Simulation summary

PBEsol+DMFT gives VFe5Al2 in No. 166 a largest long-lived d-shell local moment in the paramagnetic state of 2.201 μ_B and a max. instantaneous d moment of 2.527 μ_B. mBEEF predicts that C4H6N6S3 in No. 15 has a directionally averaged hole effective mass (harmonic mean) of 2.266 m₀. r²SCAN+rVV10 gives ZrPtSe2Te2 in No. 164 a calculated density of 7.623 g/cm^3, a nearest-neighbor distance averaged over all atoms of 2.711 Å, an a-axis length of 3.827 Å, a c of 12.02 Å and a mean bond length between the Zr site and its 6 nearest neighbours of 2.883 Å. LDA predicts that CaPbC2O6 in No. 148 (remark: without LO-TO splitting) has a highest optical phonon frequency at Γ of 1448 cm-1. LDA gives Bi3Sb2Se in No. 71 a D(E) averaged from about 0.2 eV below to about 0.2 eV above E_F of 0.594 states/eV per atom. PBEsol gives α-Li3N ((0001)-plane biaxial strain: +2%) a mean atomic volume of 11.2 Å3/atom. In experiments on unstrained Li3N (P6/mmm), the volume is 11.36 Å³/atom (diffraction). HSE06+D3 gives C6H8N10O10 in P-1 (at 3 GPa) an a-axis length of 6.483 Å, a b-axis lattice constant of 6.542 Å, a c of 7.796 Å, a calculated density of 2.074 g/cm^3, a nearest-neighbor distance averaged over all atoms of 1.200 Å and a shortest H nearest-neighbour distance of 1.018 Å. Measurements on C6H8N10O10 (P-1) find a = 6.713, b = 6.77, c = 8.138 Å (173 K, X-ray diffraction, on the paper's own axes). B3PW91 predicts that Cs2KYBr6 in No. 225 ((001)-plane biaxial strain: +2.4%) has a calculated bandgap of 5.81 eV. HSEsol predicts that GdCu2 in No. 74 ((001)-plane biaxial strain: -1.5%) has a total magnetic moment per atom of 2.48 μB/atom. LDA predicts that NaLiBeGeSe4 in I-4 has a directionally averaged hole effective mass (harmonic mean) of 0.643 m₀. HSE06 predicts that Ag7Ga in Fmmm has a calculated bandgap of 0.00 eV. PET-OMat-S (machine-learned potential) predicts that KTlO in C2/m has a mean atomic volume of 24.9 Å3/atom. Experimentally, KTlO (C2/m) has a volume of 23.41 Å³/atom (diffraction). PET-OMat-S (machine-learned potential) gives Ti2Ta3V3 in No. 71 (under an applied pressure of 10 GPa) a mean atomic volume of 15.3 Å3/atom. HSE06 predicts that SbAlO3 in No. 160 has a calculated density of 5.754 g/cm^3, a nearest-neighbor distance averaged over all atoms of 1.886 Å, an a-axis length of 5.383 Å, a c of 6.787 Å and a mean bond length between the Sb site and its 3 nearest neighbours of 2.049 Å. PET-OMAD-S (machine-learned potential) gives NaAgZnSnS4 in No. 82 a mean atomic volume of 23.3 Å3/atom. rVV10 predicts that MgZnPt6 in No. 225 ((111)-plane biaxial strain: -0.8%) has a D(E) averaged from about 0.2 eV below to about 0.2 eV above E_F of 0.954 states/eV per atom, a strain energy per atom of 2.147 meV atom⁻¹ and an avg. in-plane stress (+ = tension) of -2.823 GPa.